We ran HSE on Al4 O9 Zn3 (space group C2/m, no. 12) and found that its total magnetic moment per atom is 0.00 μB per atom. We ran r2SCAN+rVV10 on the (111) surface of SrY2Al2Ge2Te3 (space group Cm) and found that its specific surface energy is 0.65 J/m2. We ran r2SCAN+rVV10 on Bi9Te13 (space group Cm) and found that its total magnetic moment per atom is 0.00 μB per atom. When Bi1 Hf1 O6 Ta1 (space group Pna2₁, no. 33) is calculated with HSE, the calculated E_gap is 4.83 eV. We ran HSE on boron monosulfide (space group R3̄m, no. 166) and found that its heat of formation is -0.47 eV atom⁻¹. We ran r²SCAN on the (110) facet of Co2 Ni1 Sn3 (space group Cmmm, no. 65) and found that its specific surface energy is 1.10 J/m2. When MoCr4C4N (space group P321) is calculated with r²SCAN, the mean atomic volume is 8.6 Å3/atom. We ran r2SCAN+rVV10 on Ge7 O16 Si1 (space group Cmmm, no. 65) and found that its splitting between the lowest and next conduction bands at the conduction band minimum is 2.27 eV, its smallest energy separation to the next band among states near the valence band maximum is 0.21 eV, its minimum eigenvalue of the hole effective-mass tensor is 1.27 m_e, its effective hole mass m_h* along the direction of largest mass is 3.13 m_e, its splitting between the spin-up and spin-down valence band maxima is 0.00 eV and its VB1–VB2 splitting at the VBM is 0.66 eV. When Al1 B1 O4 Rb2 (space group F4̄3m, no. 216) is calculated with r²SCAN, the total magnetic moment per atom is 0.00 μB per atom. When orthorhombic PdSn is calculated with r²SCAN, the mean atomic volume is 19.5 Å3/atom. In the lab, PdSn (Pnma) shows a volume of 18.74 Å³/atom (diffraction). When the (100) facet of B1 C2 N1 (space group Cm, no. 8) is calculated with r²SCAN, the specific surface energy is 0.06 J/m2. When Bi1 Cl1 O2 Zn1 (space group P4mm, no. 99) is calculated with r2SCAN+D4, the total magnetic moment per atom is 0.00 μB per atom. We ran r²SCAN on TiVC (space group I-42d) and found that its total magnetic moment per atom is 0.00 μB per atom. We ran RPBE on the (112) surface of NiCu5Ge2 (space group P4/mmm) (remark: on (112), next to Cu and Ni) and found that its RPBE dissociative adsorption energy of H₂ (adjacent fragments) is -0.42 eV. We ran r2SCAN+rVV10 on Y6WO12 (space group R-3) and found that its mass per unit volume is 5.94 g cm⁻³, its decomposition energy ΔE_d (compound minus competing phases) is -10 meV atom⁻¹ and its cohesive energy (E_coh) is 7.29 eV atom⁻¹. Experimentally, Y6WO12 (Fm-3m) has a density of 6000 kg/m³. When the (0001) facet of Au1 B1 N2 Pd2 Ti3 (space group P3̄m1, no. 164) is calculated with r²SCAN, the electron work function is 5.16 eV. We ran r²SCAN on SmPd2Pb (space group Pmma) and found that its incompressibility is 82 GPa. We ran r²SCAN on Co1 Pd7 (space group I4/mmm, no. 139) and found that its heat of formation is -0.01 eV atom⁻¹. When the (101̄1) facet of xifengite (Fe₅Si₃) is calculated with r²SCAN, the specific surface energy is 1.98 J/m2. We ran HSE on H6 Ru1 Sn2 (space group Fm3̄m, no. 225) and found that its calculated min. direct gap is 1.01 eV. When HfO (space group Fm-3m) is calculated with r²SCAN, the heat of formation is -2.11 eV atom⁻¹. When Si3P4 (space group I-42m) is calculated with LAK, the heat of formation is -0.14 eV atom⁻¹. We ran r²SCAN on Tl2PdSnSe4 (space group I4/mcm) and found that its modulus of elasticity in shear is 12 GPa and its tensile modulus is 31 GPa. We ran HSE on Ba2Sc2(B2O5)(BO3)2 (space group C2/c) and found that its calculated min. direct gap is 6.01 eV.